Q: What does SevenNet-0 (machine-learned potential) give for copper aluminum ditelluride (P3m1, trigonal)?
A: The shear modulus (Hill average) is 15.63 GPa, the Young's modulus (Hill average) is 42.33 GPa, the elastic constant C11 is 71.59 GPa, the elastic constant C12 is 42.76 GPa, the elastic constant C13 is 32.10 GPa and the elastic constant C33 is 79.27 GPa.

Q: What does MACE-MPA-0 (machine-learned potential) give for Pb3ZrTi2O9 (P4mm, tetragonal)?
A: The shear modulus (Hill average) is 23.33 GPa, the Young's modulus (Hill average) is 62.31 GPa, the elastic constant C11 is 165.0 GPa, the elastic constant C12 is 79.72 GPa, the elastic constant C13 is 49.96 GPa and the elastic constant C33 is 44.99 GPa.

Task: estimate the optB88-vdW result for In2GaSb3 (Imm2).
Answer: shear modulus (Hill average) 20.29 GPa, Young's modulus (Hill average) 51.72 GPa, Poisson's ratio (Hill average) 0.275, Vickers hardness (empirical estimate) 3.063 GPa, longitudinal speed of sound in a polycrystal 3.511 km/s and transverse speed of sound in a polycrystal 1.957 km/s

Q: What does SevenNet-0 (machine-learned potential) give for LiBiSn2O6 (R3, rhombohedral)?
A: The shear modulus (Hill average) is 52.82 GPa, the Young's modulus (Hill average) is 135.6 GPa, the elastic constant C11 is 185.5 GPa, the elastic constant C12 is 81.49 GPa, the elastic constant C13 is 64.49 GPa and the elastic constant C33 is 155.7 GPa.

Task: estimate the DFT-PBEsol result for ScAl3C3 (P63/mmc, hexagonal).
Answer: shear modulus (Hill average) 141.5 GPa, Young's modulus (Hill average) 333.8 GPa, elastic constant C11 378.2 GPa, elastic constant C12 109.3 GPa, elastic constant C13 71.58 GPa and elastic constant C33 314.0 GPa

Task: estimate the PET-MAD-S 1.6 (machine-learned potential) result for MgSnCS (R3m, rhombohedral).
Answer: shear modulus (Hill average) 25.08 GPa, Young's modulus (Hill average) 65.31 GPa, elastic constant C11 95.72 GPa, elastic constant C12 45.65 GPa, elastic constant C13 23.55 GPa and elastic constant C33 118.1 GPa

Q: What does EAM (force field) give for CoPd (Pm-3m, cubic) (in the CoFe lattice)?
A: The shear modulus (Hill average) is 73.26 GPa, the Young's modulus (Hill average) is 205.9 GPa, the elastic constant C11 is 384.6 GPa, the elastic constant C12 is 350.6 GPa, the elastic constant C44 is 171.2 GPa and the Poisson's ratio (Hill average) is 0.405.

Q: What does PET-MAD-S 1.6 (machine-learned potential) give for Ti3Mo3Si4 (Amm2)?
A: The shear modulus (Hill average) is 116.7 GPa and the Young's modulus (Hill average) is 287.3 GPa.

Task: estimate the PET-OMat-S (machine-learned potential) result for SnGeC14 (P-42m, tetragonal).
Answer: shear modulus (Hill average) 244.0 GPa, Young's modulus (Hill average) 569.7 GPa, elastic constant C11 549.8 GPa, elastic constant C12 145.6 GPa, elastic constant C13 151.9 GPa and elastic constant C33 571.0 GPa

Q: What does GFN1-xTB (tight binding) give for Sn2GeSi5 (Pm, monoclinic)?
A: The shear modulus (Hill average) is 29.29 GPa, the Young's modulus (Hill average) is 76.21 GPa, the Poisson's ratio (Hill average) is 0.301, the Vickers hardness (empirical estimate) is 4.422 GPa, the longitudinal speed of sound in a polycrystal is 5.168 km/s and the transverse speed of sound in a polycrystal is 2.757 km/s.

Task: estimate the SevenNet-0 (machine-learned potential) result for TiCoCu2Al8 (P422, tetragonal).
Answer: shear modulus (Hill average) 12.31 GPa, Young's modulus (Hill average) 35.47 GPa, elastic constant C11 128.0 GPa, elastic constant C12 109.8 GPa, elastic constant C13 84.97 GPa and elastic constant C33 100.6 GPa

Measurements on InSb (F-43m) find a shear modulus of 22.1 GPa (isotropic average of measured elastic constants). Measurements on InSb (zincblende, F-43m) find a Young's modulus of 61.9 GPa (isotropic polycrystal average).
Q: What does DFT (LDA) give for wurtzite indium antimonide (remark: doubtful)?
A: The shear modulus (Hill average) is 20.42 GPa, the Young's modulus (Hill average) is 53.53 GPa, the elastic constant C11 is 76.20 GPa, the elastic constant C12 is 38.07 GPa, the elastic constant C13 is 26.04 GPa and the elastic constant C33 is 91.16 GPa.

Task: estimate the PET-OMat-S (machine-learned potential) result for ScAlN2 (P3m1, trigonal) (P = 5 GPa).
Answer: shear modulus (Hill average) 61.82 GPa, Young's modulus (Hill average) 165.5 GPa, elastic constant C11 269.8 GPa, elastic constant C12 133.0 GPa, elastic constant C13 138.4 GPa and elastic constant C33 197.9 GPa

Task: estimate the PET-OMAD-S (machine-learned potential) result for InScAl2Sb4 (Pmm2, orthorhombic).
Answer: shear modulus (Hill average) 13.71 GPa and Young's modulus (Hill average) 37.46 GPa

Q: What does PET-OMat-S (machine-learned potential) give for Zn2NCl (P3m1, trigonal)?
A: The shear modulus (Hill average) is 15.62 GPa, the Young's modulus (Hill average) is 41.63 GPa, the elastic constant C11 is 123.3 GPa, the elastic constant C12 is 54.22 GPa, the elastic constant C13 is 8.70 GPa and the elastic constant C33 is 46.32 GPa.

Q: What does PET-OMAD-S (machine-learned potential) give for GeC3 (P-4m2, tetragonal)?
A: The shear modulus (Hill average) is 222.7 GPa, the Young's modulus (Hill average) is 520.9 GPa, the elastic constant C11 is 587.4 GPa, the elastic constant C12 is 46.46 GPa, the elastic constant C13 is 118.0 GPa and the elastic constant C33 is 637.2 GPa.